First-principles data

SevenNet-l3i5 (machine-learned potential) predicts that CaPbTi2O5Se (Amm2) has an enthalpy of formation of -2.4 eV/atom.

DFT (LDA) predicts that LaFe2P2 (I4/mmm) (remark: doubtful: it includes the strain energy of another functional's geometry) has an enthalpy of formation of -1.1 eV/atom.

revTPSS predicts that tetragonal O6SnSr2Zr (I4/m) (remark: doubtful: it includes the strain energy of another functional's geometry) has an enthalpy of formation of -2.9 eV/atom.

DFT-PBE predicts that orthorhombic GeHfO4 (Cmmm) has an enthalpy of formation of -2.5 eV/atom.

DFT-r2SCAN gives CrSnO3 (R3) (remark: not the ground state; doubtful: it includes the strain energy of another functional's geometry) an enthalpy of formation of -1.8 eV/atom.

DFT-PBE predicts that hexagonal N3TaTi2 (P-6m2) has an enthalpy of formation of -1.3 eV/atom.

PET-OMat-S (machine-learned potential) gives cubic AgCoFePb (F-43m) an enthalpy of formation of 0.5 eV/atom.

DFT-PBEsol predicts that orthorhombic perovskite BaO3Ti has an enthalpy of formation of -3.2 eV/atom. In experiments on BaO3Ti (P4mm), the formation enthalpy is -397.6 kcal/mol (298 K).

DFT-r2SCAN predicts that rhombohedral NbO6Sc2Sr (R32) has an enthalpy of formation of -3.1 eV/atom.

DFT-PBEsol predicts that tetragonal Cu2Ge2Y (I4/mmm) has an enthalpy of formation of -0.6 eV/atom.

DFT (LDA) predicts that berlinite AlPO4 (P3121) (remark: doubtful: it includes the strain energy of another functional's geometry) has an enthalpy of formation of -3.0 eV/atom. In experiments on AlPO4 (P3121), the formation enthalpy is -2.995 eV/atom (298.15 K, HF solution calorimetry of Juza et al.).

rev-vdW-DF2 gives rhombohedral PbSe3Si (R3m) an enthalpy of formation of -0.3 eV/atom.